Simulation summary

Task: estimate the SevenNet-l3i5 (machine-learned potential) result for BaFe2Ga5 [Immm] (remark: doubtful: it relaxed to a cell whose proportions differ from the given one's by over 8%).
Answer: volume per atom 19.6 Å^3/atom

Task: estimate the PBEsol+DMFT result for cubic VCd3 [Pm-3m].
Answer: theoretical E_gap 0.00 eV

Task: estimate the GGA-PBEsol result for Ru3PtAl4 [R-3m].
Answer: electronic DOS in a window of about ±0.2 eV centered on the Fermi energy 0.397 states/eV per atom

Q: What does r²SCAN+D3(BJ) give for triclinic C6H5BrN2 [P-1] (pressurized to 1 GPa)?
A: The volume per atom is 11.1 Å^3/atom.

Task: estimate the SevenNet-0 (machine-learned potential) result for rhombohedral NaSc2BiO6 [R3].
Answer: elastic tensor component C44 46.89 GPa, ν (Hill average) 0.311, polycrystalline P-wave velocity 5.741 km/s, polycrystalline transverse sound velocity 3.005 km/s and Debye temperature (elastic) 423.8 K

Task: estimate the WC result for hexagonal ZrRuSi [P-62m] (under uniaxial strain of +4.5% in the [11-20] direction, other dimensions fixed).
Answer: electronic DOS in a window of about ±0.2 eV centered on the Fermi energy 0.512 states/eV per atom

Task: estimate the r²SCAN result for hexagonal VReSe2Te2 [P-6m2] (remark: doubtful: it includes the strain energy of another functional's geometry).
Answer: formation energy per atom -0.25 eV per atom

Q: What does GGA-PBEsol give for monoclinic InGaAl8As4P6 [Pm] ((001) in-plane biaxial strain of +1.5%)?
A: The volume per atom is 22.3 Å^3/atom.

Q: What does r²SCAN give for rhombohedral Co2RhAl4 [R-3m]?
A: The D_calc is 5.864 g/cm³, the ⟨dNN⟩ is 2.427 Å, the cell parameter a is 4.069 Å, the c lattice constant is 19.48 Å and the mean Co-site bond distance (CN = 11) is 2.570 Å.

Task: estimate the r²SCAN result for tetragonal RuPt2Ni2Ga5 [P4mm].
Answer: theoretical E_gap 0.00 eV

Q: What does PBEsol+SOC give for cubic RuNi3 [Pm-3m] (in the unit cell of RuPd3)?
A: The electronic DOS in a window of about ±0.2 eV centered on the Fermi energy is 1.471 states/eV per atom, the largest atomic spin magnetic moment is 1.865 μ_B and the magnitude of the largest atomic orbital magnetic moment is 0.100 μ_B.

Task: estimate the WC result for trigonal Pb3Au2Zn2P4 [P-3m1] (+1.2% shear deformation between [11-20] and [0001]).
Answer: electronic DOS in a window of about ±0.4 eV centered on the Fermi energy 0.199 states/eV per atom

Task: estimate the PBEsol+DMFT result for orthorhombic MoW3NiSi7 [Pmm2].
Answer: max. long-lived d moment (PM state) 0.110 μ_B, highest instantaneous on-site magnetic moment of the d electrons 1.739 μ_B and ratio of the quasiparticle effective mass to the band mass 1.023

Task: estimate the DFT-LDA result for Al6MoO12 [R-3] (remark: doubtful: it includes the strain energy of another functional's geometry).
Answer: formation energy per atom -3.06 eV per atom

Q: What does HISS give for monoclinic Cr2CdC [Cm] (collinear up-up-down state) (remark: doubtful)?
A: The volume per atom is 14.3 Å^3/atom.

Q: What does r²SCAN give for rhombohedral GaBiSe2 [R-3m]?
A: The formation energy per atom is -0.34 eV per atom.

Task: estimate the evGW0@r²SCAN result for W3MoO12 [I4mm] (-2.4% uniaxial strain along [100]).
Answer: onset of the high-absorption region (α ≥ 10/μm) 2.546 eV, R(589 nm) 21.05 %, real refractive index (589 nm) 2.695, real refractive index (193 nm) 1.411 and Im(ñ) at 193 nm 1.574

Q: What does r²SCAN give for tetragonal YInOSe2 [P4/nmm]?
A: The volume per atom is 21.2 Å^3/atom.

Q: What does GGA-PBEsol give for Al5GaP5As [Pmm2]?
A: The formation energy per atom is -0.52 eV per atom.

Q: What does GGA-PBEsol give for tetragonal Ca2NiO3F [P4/nmm]?
A: The formation energy per atom is -2.41 eV per atom.

Task: estimate the GGA-PBEsol result for rhombohedral NiCu6 [R-3m].
Answer: theoretical E_gap 0.00 eV

Q: What does HSE06+D3(BJ) give for tetragonal CaSn2Zn3O6 [P4mm] (remark: doubtful: it includes the strain energy of another functional's geometry)?
A: The formation energy per atom is -1.44 eV per atom.

Q: What does vdW-DF2 give for monoclinic Ag2Sb2MnSe6 [C2/m]?
A: The electronic DOS in a window of about ±0.4 eV centered on the Fermi energy is 0.402 states/eV per atom, the spin polarization near the Fermi level is 41.43 % and the largest atomic spin magnetic moment is 4.041 μ_B.

Task: estimate the GGA-PBEsol result for monoclinic SnGeSi4 [Cm] (remark: doubtful: the gap is so narrow that the bands may be inverted).
Answer: electron effective mass 0.26 m_0

Q: What does r²SCAN give for ScWB2 [Amm2] (remark: doubtful)?
A: The average Fermi velocity is 5.078 10⁵ m/s.

Q: What does rVV10 give for monoclinic BaSbSe2F [P2_1/c] (remark: doubtful)?
A: The hole effective mass mh* harmonically averaged over directions is 2.677 m_0.

Q: What does GGA-PBEsol give for hexagonal WN [P6_3mc]?
A: The K0 is 321 GPa.
When WN (P-6m2) is measured, the bulk modulus is 342 GPa (powder, hydrostatic volume compression).

Q: What does HISS give for trigonal Co2Pt7 [P-31m] (in the unit cell of Rh2Pt7)?
A: The net magnetization is 0.85 μB per atom.

Q: What does HSE give for Y2TiMoCSi2 [Cm] (Cm order with 100% unlike pairs)?
A: The electronic DOS in a window of about ±0.4 eV centered on the Fermi energy is 0.393 states/eV per atom.

Q: What does r²SCAN give for rhombohedral CaSiF6 [R-3] (ε_[0001] = -1%, uniaxial) (remark: doubtful: it relaxed to a cell whose proportions differ from the given one's by over 8%)?
A: The theoretical Eg (direct) is 8.829 eV.

Q: What does r²SCAN give for Ru4PtGa5 [P4/mmm]?
A: The volume per atom is 13.7 Å^3/atom.

Q: What does r²SCAN give for tetragonal Hf4NbN4 [I4/m]?
A: The formation energy per atom is -1.66 eV per atom.